CsTaTeO6 (space group P312) was studied in r2SCAN, where its density equals 5.414 g/cm³, its mean distance to the nearest neighbour equals 2.072 Å, its lattice constant a equals 5.316 Å, its lattice constant c equals 6.734 Å and its mean distance from the Ta site to its 6 nearest neighbours equals 1.998 Å.

Within rVV10, Zr2PtS2Se4 (space group P3m1) is found to have a density of 5.906 g/cm³, a mean distance to the nearest neighbour of 2.615 Å, a lattice constant a of 3.756 Å, a lattice constant c of 17.43 Å and a mean distance from the Zr site to its 6 nearest neighbours of 2.685 Å.

LaCo2Ge2 (space group I4/mmm) was studied in r2SCAN, where its density equals 7.853 g/cm³, its mean distance to the nearest neighbour equals 2.506 Å and its mean distance from Co to its 4 nearest neighbours equals 2.335 Å.

Within r2SCAN, Lu4 O14 Sc1 Ta2 Y1 (space group C2/m) is found to have a density of 8.547 g/cm³, a mean distance to the nearest neighbour of 2.063 Å, a lattice constant a of 10.30 Å, a lattice constant b of 7.321 Å, a lattice constant c of 7.317 Å and a β of the conventional cell of 90.29 °.

Within r2SCAN, Ag1 Al2 Y1 Zn1 (space group I4mm) is found to have a density of 5.509 g/cm³, a mean distance to the nearest neighbour of 2.654 Å, a lattice constant a of 4.126 Å, a lattice constant c of 11.20 Å and a mean distance from the Ag site to its 5 nearest neighbours of 2.575 Å.

Within r2SCAN, Hf1 N6 Nb5 (space group P-6m2) is found to have a density of 9.316 g/cm³, a mean distance to the nearest neighbour of 2.212 Å, a lattice constant a of 2.993 Å, a lattice constant c of 16.71 Å and a mean distance from the Hf site to its 6 nearest neighbours of 2.247 Å.

Au2 Cd1 Si1 Te4 (space group I-42m) was studied in r2SCAN, where its density equals 7.018 g/cm³, its mean distance to the nearest neighbour equals 2.642 Å, its lattice constant a equals 6.327 Å, its lattice constant c equals 12.35 Å and its mean distance from Au to its 4 nearest neighbours equals 2.727 Å.

Within r2SCAN, Al1 Ge1 Ru2 (space group P4/mmm) is found to have a density of 9.385 g/cm³, a mean distance to the nearest neighbour of 2.578 Å, a lattice constant a of 2.992 Å, a lattice constant c of 5.966 Å and a mean distance from the Al site to its 14 nearest neighbours of 2.773 Å.

Within r2SCAN, Be4Mg3Se2Te5 (space group R3m) is found to have a density of 4.242 g/cm³, a mean distance to the nearest neighbour of 2.458 Å, a lattice constant a of 4.118 Å, a lattice constant c of 72.36 Å and a mean distance from the Be site to its 4 nearest neighbours of 2.467 Å.

Ga1 H1 O2 (space group R3m) was studied in r2SCAN, where its density equals 4.846 g/cm³, its mean distance to the nearest neighbour equals 1.381 Å, its lattice constant a equals 2.993 Å and its mean distance from the Ga site to its 6 nearest neighbours equals 1.997 Å. Measurements on Ga1 H1 O2 (orthorhombic, Pnma) find a density of 5.23 g/cm³ (298 K).

Within r2SCAN, Cs1 H1 Na1 P1 (space group P3m1) is found to have a density of 2.830 g/cm³, a mean distance to the nearest neighbour of 2.235 Å, a lattice constant a of 5.103 Å, a lattice constant c of 4.888 Å and a mean distance from the Cs site to its 3 nearest neighbours of 3.124 Å.

SrSi (space group R-3m) was studied in r2SCAN, where its density equals 3.139 g/cm³, its mean distance to the nearest neighbour equals 2.782 Å, its lattice constant a equals 4.086 Å, its lattice constant c equals 25.41 Å and its mean distance from the Si site to its 3 nearest neighbours equals 2.427 Å. Experimentally, SrSi (Cmcm) has a density of 3.49 g/cm³ (X-ray).

Within r2SCAN, TaPtGa (space group F-43m) (+1% uniaxial strain along [110]) is found to have a density of 13.52 g/cm³, a mean distance to the nearest neighbour of 2.605 Å, a shortest distance from Pt to its first shell of neighbours of 2.605 Å, a longest distance from Pt to its first shell of neighbours of 2.616 Å and a mean transverse strain of -0.305 %.

Pt2 S1 Se5 Zr1 (space group P3m1) was studied in r2SCAN+D3(BJ), where its density equals 7.583 g/cm³, its mean distance to the nearest neighbour equals 2.546 Å, its lattice constant a equals 3.706 Å, its lattice constant c equals 16.72 Å and its mean distance from the Zr site to its 6 nearest neighbours equals 2.674 Å.

Within r2SCAN, Cu1 Se2 V1 (space group P6₃mc) is found to have a density of 6.484 g/cm³, a mean distance to the nearest neighbour of 2.387 Å, a lattice constant a of 3.445 Å, a lattice constant c of 13.58 Å and a mean distance from the V site to its 7 nearest neighbours of 2.581 Å.

In4PSb3 (space group P-4m2) was studied in r2SCAN, where its density equals 5.440 g/cm³, its mean distance to the nearest neighbour equals 2.748 Å, its lattice constant a equals 4.524 Å, its lattice constant c equals 12.76 Å and its mean distance from the In site to its 4 nearest neighbours equals 2.770 Å.

Within r2SCAN, LaAlSi (space group I41md) is found to have a density of 4.670 g/cm³, a mean distance to the nearest neighbour of 2.718 Å, a lattice constant a of 4.338 Å, a lattice constant c of 14.66 Å and a mean distance from the Al site to its 3 nearest neighbours of 2.474 Å. Experiment gives it a = 4.306, c = 14.664 Å (single crystal, 150 K, single-crystal X-ray diffraction).

ordered In₀.₅Al₀.₅BSb₂ (space group Pmm2) was studied in r2SCAN, where its density equals 5.465 g/cm³, its mean distance to the nearest neighbour equals 2.454 Å, its lattice constant a equals 4.044 Å, its lattice constant b equals 8.103 Å, its lattice constant c equals 6.031 Å and its mean distance from Sb to its 2 nearest neighbours equals 2.380 Å.

Within r2SCAN, ordered Ba₀.₇₅Ca₀.₂₅O (space group Cmmm) is found to have a density of 5.514 g/cm³, a mean distance to the nearest neighbour of 2.618 Å, a lattice constant a of 7.614 Å, a lattice constant b of 10.73 Å, a lattice constant c of 3.805 Å and a mean distance from the Ca site to its 6 nearest neighbours of 2.584 Å.

Within r2SCAN, In7P3As4 (space group R3m) is found to have a density of 5.199 g/cm³, a mean distance to the nearest neighbour of 2.595 Å, a lattice constant a of 4.258 Å, a lattice constant c of 73.02 Å and a mean distance from the In site to its 4 nearest neighbours of 2.608 Å.

Al7 Pt1 (space group C2/m) was studied in r2SCAN, where its density equals 5.190 g/cm³, its mean distance to the nearest neighbour equals 2.741 Å, its lattice constant a equals 9.753 Å, its lattice constant b equals 5.589 Å, its lattice constant c equals 4.780 Å and its β of the conventional cell equals 109.5 °.

Within PBEsol, Cu2 K1 Sb1 Se4 (space group I-42m) is found to have a density of 4.840 g/cm³, a mean distance to the nearest neighbour of 2.540 Å, a lattice constant a of 6.411 Å, a lattice constant c of 10.08 Å and a mean distance from the Cu site to its 4 nearest neighbours of 2.451 Å.

Within r2SCAN, Al1 K2 Lu1 O4 (space group P2/m) is found to have a density of 5.384 g/cm³, a mean distance to the nearest neighbour of 2.200 Å, a lattice constant a of 5.472 Å, a lattice constant b of 3.182 Å, a lattice constant c of 6.365 Å and a β of the conventional cell of 106.7 °.

YTaO₄ (yttrium tantalate) (space group I4₁/amd) was studied in r2SCAN, where its density equals 6.304 g/cm³, its mean distance to the nearest neighbour equals 1.921 Å, its lattice constant a equals 7.255 Å, its lattice constant c equals 6.683 Å and its mean distance from Ta to its 4 nearest neighbours equals 1.850 Å. Experimentally, YTaO4 (phase not stated) has a density of 7.5 g/cm³ (Nb-activated phosphor).

Within r2SCAN+rVV10, Mo2S3Te (space group P3m1) is found to have a density of 5.864 g/cm³, a mean distance to the nearest neighbour of 2.471 Å, a lattice constant a of 3.285 Å, a lattice constant c of 12.60 Å and a mean distance from the Mo site to its first shell of neighbours of 2.415 Å.

Within r2SCAN, VWMo2Si8 (space group Pmmm) is found to have a density of 6.841 g/cm³, a mean distance to the nearest neighbour of 2.575 Å, a lattice constant a of 3.185 Å, a lattice constant b of 6.356 Å, a lattice constant c of 7.809 Å and a mean distance from the V site to its 10 nearest neighbours of 2.566 Å.

Within r2SCAN, HgTe (mercury telluride) (space group C222) is found to have a density of 8.581 g/cm³, a mean distance to the nearest neighbour of 2.879 Å and a mean distance from Hg to its 4 nearest neighbours of 2.879 Å. When HgTe (zincblende, F-43m) is measured, the density is 8.12 g/cm³ (calculated from unit cell).

LiPt2Au9 (space group P-3m1) was studied in r2SCAN, where its density equals 17.86 g/cm³, its mean distance to the nearest neighbour equals 2.840 Å, its lattice constant a equals 5.706 Å, its lattice constant c equals 7.153 Å and its mean distance from the Pt site to its 12 nearest neighbours equals 2.877 Å.

Mn3 Si2 W3 (space group R32) was studied in PBEsol, where its density equals 12.62 g/cm³, its mean distance to the nearest neighbour equals 2.381 Å, its lattice constant a equals 6.619 Å, its lattice constant c equals 8.037 Å, its mean distance from Mn to its 14 nearest neighbours equals 2.708 Å and its mean distance from W to its 14 nearest neighbours equals 2.718 Å.

Within r2SCAN, Al2 Ca1 Cu1 Ga1 (space group I4mm) is found to have a density of 4.092 g/cm³, a mean distance to the nearest neighbour of 2.583 Å, a lattice constant a of 4.099 Å, a lattice constant c of 10.98 Å and a mean distance from the Cu site to its 5 nearest neighbours of 2.468 Å.

Cu2 In1 O4 Sc1 (space group P2/m) was studied in r2SCAN, where its density equals 5.463 g/cm³, its mean distance to the nearest neighbour equals 1.912 Å, its lattice constant a equals 5.675 Å, its lattice constant b equals 3.268 Å, its lattice constant c equals 6.043 Å and its β of the conventional cell equals 107.9 °.

Within r2SCAN, ordered ZnSe₀.₂₅Te₀.₇₅ (space group R3m) is found to have a density of 5.542 g/cm³, a mean distance to the nearest neighbour of 2.572 Å, a lattice constant a of 4.250 Å, a lattice constant c of 41.56 Å and a mean distance from the Zn site to its 4 nearest neighbours of 2.602 Å.